Compound & Symmetry & Case & Theory & Remark & Result & experiment \\
\hline
LaNaO6Zr2 & Imm2, no. 44 & - & PBEsol & - & ρ 5.489 g/cm3; nearest-neighbor distance averaged over all atoms 2.138 Å; lattice parameter a 5.779 Å; b-axis lattice constant 8.052 Å; c 5.726 Å; shortest Zr–X distance (X any atom) 2.068 Å & - \\
AgAu4Sn & P-6m2, no. 187 & - & BLYP & - & D(E) averaged from about 0.2 eV below to about 0.2 eV above E_F 0.249 states/eV per atom & - \\
ordered Sn0.25Si0.75O2 & Immm, no. 71 & - & r2SCAN+D3(BJ) & - & static k value 45.1 & - \\
CoIrRu & P3m1, no. 156 & at a pressure of 3 GPa & PBEsol & - & volume change -0.948 % & - \\
PdSb2 & Pa-3, no. 205 & - & PBE & - & ρ 8.226 g/cm3; nearest-neighbor distance averaged over all atoms 2.717 Å; lattice parameter a 6.562 Å; average Pd-site bond length (6 nearest neighbors) 2.717 Å & density = 8.625 g/cm³ (pyrite, 298 K), a = 6.459 Å (pyrite) \\
AlLa2O6Y & C2/m, no. 12 & - & LDA & - & formation enthalpy -3.76 eV/atom & - \\
Al6As3PSb2 & Cm, no. 8 & - & HSE06@PBE & - & calculated band gap E_g 1.44 eV & - \\
Bi2Se3 & - & 2D form & r2SCAN & - & lattice parameter a 4.143 Å; b-axis lattice constant 10.33 Å; nearest-neighbor distance averaged over all atoms 2.771 Å; geometric thickness (center to center of the outermost atoms) 6.176 Å & - \\
LiMnS2 & C2/m, no. 12 & - & PBEsol & not the ground state & net magnetization 0.00 μ_B/atom & - \\
YSc2InN4 & R3m & - & PBE & - & frequency of the lowest Γ-point optical mode (negative values denote imaginary frequencies) 94.00 1/cm; mean clamped-ion dielectric constant 9.811; long-wavelength refractive index n_∞ averaged over polarisation directions 3.132 & - \\
zincblende CdTe & - & - & bond-order (force field) & - & cell volume per atom 34.1 Å^3/atom & volume = 34.01 Å³/atom (diffraction) \\
B2 ScAl & Pm-3m & +2.4% biaxial strain in the (001) plane & PET-OMAD-S (machine-learned potential) & without LO-TO splitting & highest phonon wavenumber at q = 0 (without LO–TO splitting) 284 1/cm & - \\
ordered Ge0.75Si0.25O2 & P2, no. 3 & +1% biaxial strain parallel to (001) & r2SCAN & - & maximum first-shell Ge–neighbour separation r_max 1.984 Å; out-of-plane strain ε_⊥ for the (001) orientation -0.618 % & - \\
ScInN2 & C2/m & -0.5% biaxial strain in the (001) plane & PBEsol & - & lattice parameter a 10.65 Å; b-axis lattice constant 3.220 Å; c 5.592 Å; ρ 6.586 g/cm3; nearest-neighbor distance averaged over all atoms 2.249 Å; d_min(Sc–first shell) 2.219 Å & - \\
Mn3ZnN & Pm-3m & -2% biaxial strain in the (001) plane & PBEsol & - & net magnetization 0.74 μ_B/atom & - \\
TiP-type AsZr & P63/mmc, no. 194 & P63/mmc symmetry prior to optimization & PBE & - & lattice parameter a 3.833 Å; c 12.96 Å; ρ 6.693 g/cm3; nearest-neighbor distance averaged over all atoms 2.711 Å; shortest Zr–X distance (X any atom) 2.679 Å & a = 3.805 Å (powder X-ray diffraction) \\